DFT results

MACE-MPA-0 (machine-learned potential) run on BaCuCoAs2 (space group I-4m2), biaxial ε_∥ = -3%, (001) plane finished: volume per atom = 21 Å3/atom
PW91 run on SrAl2TiO6 (space group R32), at 5 gigapascals finished: volume per atom = 10 Å3/atom
GFN1-xTB (tight binding) run on Ti2C (space group Fd-3m), biaxial ε_∥ = -1%, (001) plane finished: volume per atom = 13 Å3/atom
DFT (PBEsol) run on Nb2WO6 (space group P42/mnm) finished: volume per atom = 11 Å3/atom
DFT (r2SCAN) run on Hf2V2Si3Ge (space group Pm) finished: volume per atom = 15 Å3/atom
DFT (PBE) run on CuAl5 (space group P4/mmm) finished: volume per atom = 16 Å3/atom
vdW-DF-cx run on SnGeSeTe (space group R3m) finished: volume per atom = 27 Å3/atom
DFT (PBEsol) run on CaCuAlSb2 (space group P3m1) finished: volume per atom = 25 Å3/atom
PET-OMat-S (machine-learned potential) run on LaNi2Si (space group R-3m) finished: volume per atom = 18 Å3/atom; vs observed: volume = 17.63 Å³/atom (293 K, diffraction)
DFT (PBE) run on ZrTa2C3 (space group C2/c) finished: volume per atom = 12 Å3/atom
DFT (PBEsol) run on ordered Sc0.8Al0.2N (space group I4/mmm), at 5 gigapascals finished: volume per atom = 10 Å3/atom
revPBE run on B2 AlRu finished: volume per atom = 14 Å3/atom; vs observed: volume = 13.39 Å³/atom (diffraction)